DFT-PBEsol gives V4SiTe8 [F-43m] a density of states N(E) averaged over approximately E_F ± 0.4 eV of 0.543 states/eV per atom, a spin polarization around the Fermi energy of -22.53 %, a shear modulus (VRH average) of 39.33 GPa, an E_Hill of 97.53 GPa, a single-crystal elastic constant C11 of 110.0 GPa and a single-crystal elastic constant C12 of 38.66 GPa.
OFR2 gives antiperovskite AlLa3C a density of states N(E) averaged over approximately E_F ± 0.4 eV of 0.775 states/eV per atom.
HISS gives ScLa2 [Cmcm] (remark: doubtful: it relaxed to a cell whose proportions differ from the given one's by over 8%) a density of states N(E) averaged over approximately E_F ± 0.4 eV of 1.243 states/eV per atom.
DFT (LDA) predicts that SnCo2Ti [I4/mmm] has a density of states N(E) averaged over approximately E_F ± 0.4 eV of 0.832 states/eV per atom, a spin polarization around the Fermi energy of -14.80 % and a maximum local spin moment of 0.760 μB. Measurements on SnCo2Ti (Fm-3m) find an ordered moment of 1.03 μB (for Co, Moment per Co).